Simulation summary

Within MACE-MPA-0+D3(BJ) (machine-learned potential), LiNbIrAl [F-43m] is found to have an atomic volume of 14.2 Å^3/atom.
Within DFT (PBEsol), ordered Hg0.2Zn0.8Te [R3m, rhombohedral] is found to have an atomic volume of 29.2 Å^3/atom.
RhAl3S6 [R-3] was studied in SevenNet-l3i5+D3(BJ) (machine-learned potential), where its atomic volume equals 16.9 Å^3/atom.
Within PET-OMat-S (machine-learned potential), neptunium osmium silicide (NpOs2Si2) [I4/mmm, tetragonal] is found to have an atomic volume of 16.8 Å^3/atom.
HgCd2SSe2 [P3m1, trigonal] was studied in r2SCAN meta-GGA, where its atomic volume equals 27.9 Å^3/atom.
Cd3ZnSSeTe2 [Pm, monoclinic] was studied in SevenNet-l3i5 (machine-learned potential), where its atomic volume equals 30.2 Å^3/atom.
Within vdW-DF-C09, SrCd6Ag4 intermetallic [P-6m2, hexagonal] is found to have an atomic volume of 21.1 Å^3/atom.
Within DFT (PBEsol), BaMoSbO6 [P312] is found to have an atomic volume of 15.5 Å^3/atom.
BaSrCa2Cu2N2 [Amm2] was studied in r2SCAN meta-GGA, where its atomic volume equals 22.5 Å^3/atom.
Within PET-MAD-S 1.6+D3(BJ) (machine-learned potential), LiVOsSn intermetallic [F-43m, cubic] is found to have an atomic volume of 14.6 Å^3/atom.
Within PET-OMat-S (machine-learned potential), PtAuAg2 intermetallic [R-3m, rhombohedral] is found to have an atomic volume of 17.0 Å^3/atom.
cadmium mercury telluride (Cd2HgTe3) [Cmc21, orthorhombic] was studied in HSEsol, where its atomic volume equals 34.0 Å^3/atom.
Within DFT (PBEsol), Mn8In [I4/mmm] is found to have an atomic volume of 11.4 Å^3/atom.
Ca2AsH [P4/nmm, tetragonal] was studied in SevenNet-l3i5 (machine-learned potential), where its atomic volume equals 20.7 Å^3/atom.
Within DFT (PBEsol), Ga5As2Sb3 [Cm] is found to have an atomic volume of 26.1 Å^3/atom.
ZrFeNiSi2 [I-4m2] was studied in r2SCAN meta-GGA, where its atomic volume equals 13.5 Å^3/atom.
Within SevenNet-l3i5+D3(BJ) (machine-learned potential), Zn4SeTe2S [P1, triclinic] is found to have an atomic volume of 24.7 Å^3/atom.
Within EAM (force field), Co4CuPt3Ni6 intermetallic [P1, triclinic] is found to have an atomic volume of 11.5 Å^3/atom.
L12 NiFe3 [Pm-3m, cubic] was studied in PET-OMat-S (machine-learned potential), where its atomic volume equals 10.4 Å^3/atom.
Within HSE06 hybrid DFT, CdGe2O5 [P-1, triclinic] is found to have an atomic volume of 11.3 Å^3/atom.
vanadyl molybdate [Cm, monoclinic] was studied in DFT (PBEsol), where its atomic volume equals 11.8 Å^3/atom. In experiments on VMoO5 (P4/n), the volume is 13.30 Å³/atom (diffraction).
Within DFT (PBEsol), zirconium titanium nickel silicide (ZrTi2Ni4Si4) [Immm, orthorhombic] is found to have an atomic volume of 13.0 Å^3/atom.
IrRh5Pt2Al8 intermetallic [Fmmm, orthorhombic] was studied in DFT (PBEsol), where its atomic volume equals 13.5 Å^3/atom.
hafnium zirconium titanium telluride (Hf2ZrTiTe8) [C2/m, monoclinic] was studied in rVV10, where its atomic volume equals 30.5 Å^3/atom.